DFT results

When CdZnSeTe (R3m) (+1% uniaxial strain along [1-100]) is calculated with DFT (PBEsol) (remark: without LO-TO splitting), the highest Γ-point phonon frequency is 206 cm-1.
When In₂GaAs₃ (P3m1, no. 156) is calculated with PET-OMat-S (machine-learned potential), the formation energy per atom is -0.24 eV per atom.
We ran DFT (PBE) on ordered Ga₀.₅Al₀.₅Sb (P3m1, no. 156) and found that its formation energy per atom is -0.17 eV per atom.
We ran revPBE on BaTiO3 (Amm2) (remark: doubtful: it includes the strain energy of another functional's geometry) and found that its total energy with respect to the P4mm structure is -2.73 meV atom⁻¹.
When MgAl₂ZrO₆ (Imm2, no. 44) is calculated with SevenNet-0 (machine-learned potential), the V/N is 9.8 Å^3/atom.
When MoReS₃Te (P3m1, no. 156) is calculated with PBE+D3(BJ), the formation energy per atom is -0.57 eV per atom.
We ran PBE+D3 on Cu₃O₂Se (P6̄m2, no. 187) (at 7.5 GPa) and found that its DOS near EF (about ±0.4 eV) is 0.506 states/eV per atom.
When Ba₃B₂As₄ (P2₁2₁2₁, no. 19) is calculated with PBE0@PBE, the theoretical electronic band gap is 2.61 eV.
Experimentally, unstrained CoFe (Pm-3m) has a volume of 11.66 Å³/atom (diffraction). We ran DFT (PBEsol) on B2 CoFe (Pm3̄m, no. 221) (-2% uniaxial strain along [110]) and found that its V/N is 11.0 Å^3/atom.
We ran r2SCAN+D3(BJ) on a sheet of ScBiSe2Te (remark: doubtful) and found that its ionization energy is 5.07 eV.
When Ti₃Nb₂C₂N₃ (R3m, no. 160) (+0.75% biaxial strain in the (0001) plane) is calculated with MACE-MPA-0 (machine-learned potential), the V/N is 10.4 Å^3/atom.
We ran DFT (PBE) on PdPtTe2 (P-3m1) and found that its V/N is 22.1 Å^3/atom.
We ran DFT-LDA on SrScSn₂Si₂ (Amm2, no. 38) (-0.5% biaxial strain in the (001) plane) and found that its DOS near EF (about ±0.2 eV) is 0.435 states/eV per atom and its average in-plane normal stress (+ tensile, − compressive) is -0.551 GPa.
We ran PET-OMat-S (machine-learned potential) on Be₃MnAu₃Li (R3, no. 146) and found that its formation energy per atom is -0.12 eV per atom.
When RuIr₃Ni₂Si₃ (P3m1, no. 156) (-3% uniaxial strain along [0001]) is calculated with r2SCAN meta-GGA, the lattice constant a is 3.889 Å, the c-axis lattice parameter is 9.671 Å, the crystal density is 11.53 g/cm³, the average nearest-neighbour interatomic distance is 2.345 Å, the d_min(Si–first shell) is 2.229 Å and the d_max from Si to its first coordination shell is 2.667 Å.
We ran DFT (PBE) on Ta₄VC₅ (R3̄m, no. 166) (-1% biaxial strain in the (0001) plane) and found that its lattice strain perpendicular to the (0001) planes is 0.753 %.
When TaNb₂N₃ (Cm, no. 8) is calculated with DFT (PBE), the lattice constant a is 7.720 Å, the unit cell dimension b is 2.957 Å, the c-axis lattice parameter is 5.880 Å, the crystal density is 10.35 g/cm³, the average nearest-neighbour interatomic distance is 2.230 Å and the ∠(a, c) of the conventional cell is 102.1 degrees.
When ordered Ga₀.₂₅In₀.₇₅N (P4̄3m, no. 215) is calculated with revTPSS, the V/N is 14.7 Å^3/atom.
When ZrTaC₂ (Fd3̄m, no. 227) is calculated with PW91, the DOS near EF (about ±0.4 eV) is 0.280 states/eV per atom and the total-energy difference E − E(ordered R3̄m) is -0.213 meV atom⁻¹.
When ordered In₀.₅Al₀.₅N (P3m1, no. 156) is calculated with DFT (PBEsol), the harmonic average of the effective mass of holes over crystal directions is 0.428 m_e.
When Cr₂AlC MAX phase (P6₃/mmc, no. 194) (at 3 GPa) is calculated with DFT (PBE), the V/N is 10.9 Å^3/atom.
We ran MACE-MPA-0 (machine-learned potential) on TiSiO₄ (C2, no. 5) (+1% biaxial strain in the (100) plane) and found that its V/N is 18.8 Å^3/atom.
When Nb₆NiZn (Pm3̄, no. 200) is calculated with PET-OMat-S (machine-learned potential), the V/N is 17.0 Å^3/atom.
We ran DFT (PBEsol) on InAl₅Sb₆ (C222, no. 21) (+3.6% uniaxial strain along [100]) and found that its V/N is 30.5 Å^3/atom.